Calculated properties

Calculations on RbIrS2 in P-3m1, trigonal with r2SCAN+D3(BJ) yield an ε(0) of 9.6.

With DFT-HSE06, we obtain for CoAu3In2 in Cm, monoclinic an average DOS within approximately ±0.4 eV of the Fermi level of 0.290 states/eV per atom, a spin polarization ratio near the Fermi energy of -6.54 % and a largest single-site spin moment (m_max) of 1.911 μB.

Calculations on Zr2V2B3 in C2/m, monoclinic with PET-OMAD-S (machine-learned potential) yield a compression modulus of 140 GPa.

Calculations on ScAgV2O7 in C2, monoclinic (uniaxial strain ε = -1.6% along [100]) with DFT-PBEsol yield a volume per atom of 13.5 Å^3/atom.

Calculations on In2ZrCl6 in P-31m, trigonal with r2SCAN+rVV10 yield a volume per atom of 31.6 Å^3/atom.

With DFT-PBEsol, we obtain for ordered Hg0.5Zn0.5O in R-3m, rhombohedral (-1.6% (10-10) biaxial strain) (remark: doubtful: a label or description may not fit the structure that was computed) a directionally averaged hole effective mass (harmonic mean) of 1.114 mₑ, an energy relative to the unstrained structure of 5.043 meV per atom and a ⟨σ∥⟩ (tension positive) of -3.043 GPa.

Calculations on C16H12N8Se2 in P-1, triclinic with rVV10 (remark: doubtful) yield a directionally averaged hole effective mass (harmonic mean) of 3.080 mₑ.

With rVV10, we obtain for Kr in Im-3m, cubic a theoretical Eg of 6.75 eV. As measured, Kr (Fm-3m) has a band gap of 11.6 eV (exciton series limit in absorption and reflection).